Calculated properties

1. NbS [I41md]: r²SCAN average volume per atom 16 A^3/atom; vs experiment: NbS (P-6m2): volume = 15.55 Å³/atom (diffraction)